{"formula": "trigonal MoRuIrO6", "sg": "P3m1", "case": "ε_biax = +1% in the (0001) plane, all other strains zero", "xc": "HSE12s", "calculated band gap [eV]": 0.00}
{"formula": "rhombohedral SrZrN2", "sg": "R-3m", "xc": "PET-OMAD-S (machine-learned potential)", "remark": "without LO-TO splitting", "highest zone-center phonon frequency [cm⁻¹]": 589}
{"formula": "trigonal calcium antimonide", "sg": "P-3m1", "xc": "HSE06", "calculated band gap [eV]": 0.86}
{"formula": "trigonal selenium", "sg": "P3121", "case": "-1% biaxial strain parallel to (10-10)", "xc": "PBEsol+D3(BJ)", "calculated band gap [eV]": 0.22, "lab value": "unstrained Se (hexagonal (grey, metallic), P3121): band gap 1.79 eV (300 K)"}
{"formula": "CsCl-type nickel monoaluminide", "case": "+1% uniaxial deformation along [110]", "xc": "PBEsol", "density of states within about 0.2 eV of the Fermi level [states/eV per atom]": 0.418, "mean Fermi velocity [10⁵ m/s]": 6.946, "energy relative to the unstrained cell [meV/atom]": 0.940, "uniaxial stress, positive in tension [GPa]": 2.519}
{"formula": "triclinic ordered CoIrSb2Te0.5Se1.5", "sg": "P1", "xc": "PBEsol", "volume [Å³ per atom]": 19.1}
{"formula": "tetragonal CaNiC", "sg": "P42/mmc", "xc": "PBEsol", "elastic constant C33 [GPa]": 125.4, "elastic constant C44 [GPa]": 32.99, "Poisson's ratio (Hill average)": 0.296, "longitudinal speed of sound in a polycrystal [km/s]": 6.479, "transverse speed of sound in a polycrystal [km/s]": 3.489, "elastic Debye temperature [K]": 466.2}
{"formula": "tetragonal V4Au", "sg": "I4/m", "case": "at the lattice parameters of Ta4Au", "xc": "HSE06", "calculated band gap [eV]": 0.00}
{"formula": "triclinic Au2In5Sn3", "sg": "P1", "xc": "HISS", "calculated band gap [eV]": 0.00}
{"formula": "trigonal Al2BAs3", "sg": "P3m1", "case": "under uniaxial strain of +1% in the [0001] direction, other dimensions fixed", "xc": "r2SCAN", "mean distance to the nearest neighbour [Å]": 2.277, "shortest distance from B to its first shell of neighbours [Å]": 2.089, "longest distance from B to its first shell of neighbours [Å]": 2.300}
{"formula": "tetragonal Mg4ScAg", "sg": "P4/mmm", "xc": "HSE06", "remark": "without LO-TO splitting", "highest zone-center phonon frequency [cm⁻¹]": 249}
{"formula": "orthorhombic Fe5Sn", "sg": "Cmmm", "xc": "r2SCAN", "density [g/cm³]": 8.284, "mean distance to the nearest neighbour [Å]": 2.522, "lattice constant a [Å]": 4.105, "lattice constant b [Å]": 12.09, "lattice constant c [Å]": 3.214, "mean distance from the Sn site to its 14 nearest neighbours [Å]": 2.788}
{"formula": "rhombohedral antimony(III) telluride", "sg": "R-3m", "case": "strained +3.6% in shear between [11-20] and [0001]", "xc": "HSE06+D3(BJ)", "calculated band gap [eV]": 0.15, "lab value": "unstrained Sb2Te3 (rhombohedral tetradymite-type, R-3m): band gap 0.26 eV (4.2 K, tunnelling spectroscopy)"}
{"formula": "MgTa3C", "sg": "Pm-3m", "xc": "PBEsol", "volume [Å³ per atom]": 15.9}
{"formula": "tetragonal Hf2Pt2AlSb", "sg": "I-42d", "xc": "r²SCAN+D3(BJ)", "volume [Å³ per atom]": 20.2}
{"formula": "cubic ZrAuIn", "sg": "F-43m", "xc": "LDA", "calculated smallest direct gap [eV]": 0.539}
{"formula": "ScInBiO2", "sg": "I4mm", "xc": "HSE06", "remark": "doubtful: the cell and its end members may not have kept one structure", "energy of mixing from Sc2BiO2 and In2BiO2 in the I4/mmm structure [meV/atom]": 2.274}
{"formula": "trigonal MgIr2Sn2", "sg": "P-3m1", "case": "-1.5% biaxial strain parallel to (11-20)", "xc": "OFR2", "density of states within about 0.2 eV of the Fermi level [states/eV per atom]": 0.398, "energy relative to the unstrained cell [meV/atom]": 6.460, "mean in-plane stress, positive in tension [GPa]": -3.958}
{"formula": "monoclinic MoO2I2", "sg": "C2/c", "xc": "vdW-DF-cx", "density of states within about 0.2 eV of the Fermi level [states/eV per atom]": 0.234}
{"formula": "tetragonal BaGa4Si3", "sg": "P4/mmm", "xc": "r2SCAN", "formation energy [eV per atom]": -0.12}
{"formula": "coloradoite (mercuric telluride)", "case": "6 GPa", "xc": "HISS", "calculated smallest direct gap [eV]": 0.581, "lab value": "HgTe (zincblende, F-43m) at ambient pressure: band gap 0.0 eV (298 K, zero-gap, direct)"}
{"formula": "monoclinic ordered Ga0.75Al0.25As0.25Sb0.75", "sg": "Cm", "xc": "r²SCAN+SOC", "remark": "doubtful: it includes the strain energy of another functional's geometry", "formation energy [eV per atom]": -0.28}
{"formula": "orthorhombic TaMoIr2", "sg": "Cmmm", "xc": "PET-OMAD-S (machine-learned potential)", "bulk modulus [GPa]": 304}
{"formula": "tetragonal Mn3PtC", "sg": "P-4m2", "xc": "PBEsol+DMFT", "calculated band gap [eV]": 0.00}
{"formula": "monoclinic Cu2NiSiSe2Te2", "sg": "C2", "xc": "PBEsol", "formation energy [eV per atom]": -0.13}
{"formula": "orthorhombic Ti6HfNb2In3", "sg": "Cmmm", "xc": "PET-OMat-S (machine-learned potential)", "volume [Å³ per atom]": 18.9}
{"formula": "tetragonal V2Cr3", "sg": "I4/mmm", "xc": "r2SCAN", "lowest optical phonon at the zone centre (negative if imaginary) [cm⁻¹]": 131.1}
{"formula": "cubic K2SF6", "sg": "Fm-3m", "xc": "PBEsol", "bulk modulus [GPa]": 20}
{"formula": "tetragonal Sc3CdGa2", "sg": "P4/mmm", "xc": "r2SCAN", "formation energy [eV per atom]": -0.56}
{"formula": "tetragonal LiZn2InO4", "sg": "I-42m", "xc": "PBEsol", "hole mass (harmonic mean over directions) [m_e]": 0.609, "shear modulus (Hill average) [GPa]": 31.16, "Young's modulus (Hill average) [GPa]": 84.96, "elastic constant C11 [GPa]": 116.1, "elastic constant C12 [GPa]": 94.96}
{"formula": "Mg2Cd2STe3", "sg": "Cm", "xc": "HSE06", "calculated band gap [eV]": 2.06}
{"formula": "orthorhombic SrEuAu2P2", "sg": "Imm2", "xc": "SOGGA", "density of states within about 0.4 eV of the Fermi level [states/eV per atom]": 1.341, "spin polarisation near the Fermi level [%]": 87.34, "largest spin moment on one atom [μB]": 6.546}